DFT results

1. Na3As (space group #194): SevenNet-l3i5 (machine-learned potential) (remark: without LO-TO splitting) highest zone-center phonon 192 cm-1
2. hcp Y (space group P63/mmc): PET-OMat-S (machine-learned potential) (remark: without LO-TO splitting) highest zone-center phonon 141 cm-1
3. CoCu3 (space group #25): PET-OMat-S (machine-learned potential) (remark: without LO-TO splitting) highest zone-center phonon 260 cm-1
4. CuSnO2, sheet, +2.4% biaxial strain in its plane: RPBE (remark: without LO-TO splitting) highest zone-center phonon 437 cm-1
5. BiSn2Ni6Sb (space group #25): MACE-MPA-0 (machine-learned potential) (remark: without LO-TO splitting) highest zone-center phonon 275 cm-1
6. GaSbN2 (space group #156), under 0.5 GPa pressure: PET-OMat-S (machine-learned potential) (remark: without LO-TO splitting) highest zone-center phonon 622 cm-1
7. MoSTe (space group #160), biaxial ε_∥ = +3%, (0001) plane: PBE+D3(BJ) (remark: without LO-TO splitting) highest zone-center phonon 396 cm-1
8. NbTaGe (space group #156): DFT (PBE) (remark: without LO-TO splitting) highest zone-center phonon 268 cm-1
9. ordered Mg0.5Zn0.5O (space group #115), under +5.4% shear between [110] and [001]: rigid-ion Morse (force field) (remark: without LO-TO splitting) highest zone-center phonon 666 cm-1
10. rock-salt YAs, under 4.5 GPa pressure: DFT (PBEsol) (remark: without LO-TO splitting) highest zone-center phonon 210 cm-1
11. cassiterite (SnO2): DFT (PBE) (remark: without LO-TO splitting) highest zone-center phonon 706 cm-1 [experiment: highest zone-centre phonon = 782 cm⁻¹ (rutile, single crystal, B2g, Raman active)]
12. Ti3TaSi4 (space group #47): PET-OMat-S (machine-learned potential) (remark: without LO-TO splitting) highest zone-center phonon 381 cm-1
13. HfSiC2 (space group R3m): DFT (PBEsol) (remark: without LO-TO splitting) highest zone-center phonon 776 cm-1
14. HfSn2Mg2O8 (space group #12): MACE-MPA-0 (machine-learned potential) (remark: without LO-TO splitting) highest zone-center phonon 666 cm-1
15. MgNbOs2C4 (space group P4mm): PET-OMat-S (machine-learned potential) (remark: without LO-TO splitting) highest zone-center phonon 1186 cm-1
16. β-MoSi2: DFT (PBEsol) (remark: without LO-TO splitting) highest zone-center phonon 416 cm-1 [experiment: MoSi2 (I4/mmm): highest zone-centre phonon = 440 cm⁻¹ (Raman scattering)]
17. hexagonal La2O2S, biaxial ε_∥ = +1.5%, (0001) plane: MACE-MPA-0 (machine-learned potential) (remark: without LO-TO splitting) highest zone-center phonon 383 cm-1
18. Sn3STe2 (space group P-3m1), +1% uniaxial strain along [0001]: DFT (PBE) (remark: without LO-TO splitting) highest zone-center phonon 171 cm-1
19. ordered In0.5Al0.5P (space group #115): PET-MAD-S 1.6 (machine-learned potential) (remark: without LO-TO splitting) highest zone-center phonon 407 cm-1
20. SnCs2I6 double perovskite, -2% axial strain in the [001] direction: PBE+D3(BJ) (remark: without LO-TO splitting) highest zone-center phonon 152 cm-1
21. ordered Si0.5Ge0.5 (space group #187), +2% axial strain in the [11-20] direction: DFT (PBEsol) (remark: without LO-TO splitting) highest zone-center phonon 459 cm-1 [experiment: Si0.5Ge0.5 (diamond-type random alloy, Fd-3m): highest zone-centre phonon = 490 cm⁻¹ (film, 300 K, Raman scattering)]
22. SnHfSi2O8 (space group #119): DFT (PBE) (remark: without LO-TO splitting) highest zone-center phonon 964 cm-1
23. ordered In0.6Ga0.4P0.6As0.4 (space group #160), under 3 GPa pressure: SevenNet-0 (machine-learned potential) (remark: without LO-TO splitting) highest zone-center phonon 339 cm-1
24. ordered Cd0.5Zn0.5Se (space group #160), +2% biaxial strain parallel to (0001), zero out-of-plane strain: Stillinger-Weber (force field) (remark: without LO-TO splitting) highest zone-center phonon 305 cm-1
25. SnZrS4, two-dimensional crystal, in-plane uniaxial ε = +2.4%, ⊥ shortest lattice translation, other dimensions kept constant: PET-MAD-S 1.6 (machine-learned potential) (remark: without LO-TO splitting) highest zone-center phonon 344 cm-1
26. Cu4AgNi (space group #6): SevenNet-l3i5 (machine-learned potential) (remark: without LO-TO splitting) highest zone-center phonon 253 cm-1
27. laurite (RuS2): PET-OMat-S (machine-learned potential) (remark: without LO-TO splitting) highest zone-center phonon 416 cm-1
28. Al3GaSc2N6 (space group #156): DFT-LDA (remark: without LO-TO splitting) highest zone-center phonon 779 cm-1
29. ZrSiC2 (space group #156), biaxial ε_∥ = -0.8%, (0001) plane: DFT (PBEsol) (remark: without LO-TO splitting) highest zone-center phonon 828 cm-1
30. Al3P2As (space group #156): DFT-LDA (remark: without LO-TO splitting) highest zone-center phonon 439 cm-1
31. ordered K0.5Li0.5Te (space group #194), under 1.5 GPa pressure: PBE+D4 (remark: without LO-TO splitting) highest zone-center phonon 199 cm-1
32. ZrGe2SiO8 (space group #65), biaxial ε_∥ = -0.8%, (001) plane: DFT (PBEsol) (remark: without LO-TO splitting) highest zone-center phonon 858 cm-1